DFT results

Task: estimate the hybrid DFT (HSE06) result for a neutral Al-on-Mo antisite in Sr2MoAlO6 (Fm-3m) (40-atom cell).
Answer: electronic DOS in a window of about ±0.4 eV centered on the Fermi energy 0.106 states/eV per atom, spin polarization P close to the Fermi level 84.76 %, total spin moment m_s of the cell 1 μB and largest local magnetic moment (spin contribution) 0.230 μB

Q: What does hybrid DFT (HSE06) give for the (11-20) surface of BaRuPtO6 (P312) (5.3 Å film) (remark: doubtful: it includes the strain energy of another functional's geometry)?
A: The surface formation energy is 0.6 J/m2.

Q: What does DFT (r2SCAN) give for a neutral palladium monovacancy (4-fold site) in La2Pd3ZnGe4 (No. 115) (vs. pure elements, 30 atoms/cell)?
A: The formation enthalpy is 1.9 eV.

Task: estimate the DFT (r2SCAN) result for YPdGe2 (No. 63).
Answer: electronic DOS in a window of about ±0.2 eV centered on the Fermi energy 0.302 states/eV per atom

Task: estimate the SCAN result for TaAlCo4 (No. 216).
Answer: calculated E_gap 0.0 eV

Q: What does DFT (r2SCAN) give for CaRh2B2 (Fddd)?
A: The cell parameter a is 5.929 Å, the b-axis lattice constant is 9.236 Å and the unit cell dimension c is 10.52 Å.
Experimentally, CaRh2B2 (Fddd) has a = 5.832, b = 9.24, c = 10.606 Å (diffraction, on the paper's own axes).

Task: estimate the hybrid DFT (HSE06) result for boron replacing silicon in monoclinic Cu2SiS3 (1-in-6 replacement) (remark: doubtful: it includes the strain energy of another functional's geometry).
Answer: ΔE_sub 1.5 eV

Task: estimate the DFT-PBEsol result for lead replacing tin in Cd2Sn2PSb3 (No. 5) (1-in-8 replacement).
Answer: calculated HOMO-LUMO gap 0.000 eV

Task: estimate the r²SCAN+rVV10 result for Ba4SrCa3Te8 (R-3m) (remark: doubtful: it includes the strain energy of another functional's geometry).
Answer: formation energy per atom -2.0 eV atom⁻¹

Task: estimate the DFT-PBEsol result for zinc-blende scandium mononitride (No. 216).
Answer: polycrystalline longitudinal sound velocity 7.769 km s⁻¹, polycrystalline shear wave velocity 3.582 km s⁻¹ and Debye temperature Θ_D from the average sound velocity 496.4 K
Measurements on ScN (Fm-3m) find a Debye temperature of 721 K.

Q: What does DFT (r2SCAN) give for the (001) face of Ti5MnIr6 (No. 10) (t_film = 6.6 Å) (remark: not the ground state)?
A: The workfunction is 4.6 eV.

Q: What does DFT-PBEsol give for SrCaCoMoO6 (No. 82)?
A: The volume is 12 Å³ per atom.

Q: What does DFT-PBEsol give for iron replacing titanium (14-fold site) in HfTi4N (No. 2) (1-in-24 replacement)?
A: The cell parameter a is 5.163 Å, the b-axis lattice constant is 5.581 Å, the unit cell dimension c is 7.035 Å, the avg. dopant–NN distance (2 neighbors) is 1.933 Å and the relative change in volume per atom is -1.346 %.

Q: What does DFT-PBEsol give for a neutral aluminum antisite on the silicon site in CoAlSi (No. 216) (vs. pure elements, 24 atoms/cell)?
A: The formation enthalpy is 0.6 eV.

Task: estimate the r²SCAN+D3(BJ)-ATM result for a rhenium substitutional in palladium (Pd) (1-in-27 replacement).
Answer: electronic DOS in a window of about ±0.4 eV centered on the Fermi energy 1.452 states/eV per atom

Task: estimate the PBEsol+DMFT result for neutral interstitial lithium in RbCrSe2 (No. 166) (supercell of 28 atoms).
Answer: largest persistent d-electron local moment in the paramagnet 3.504 μB and largest instantaneous d-shell magnetic moment 3.670 μB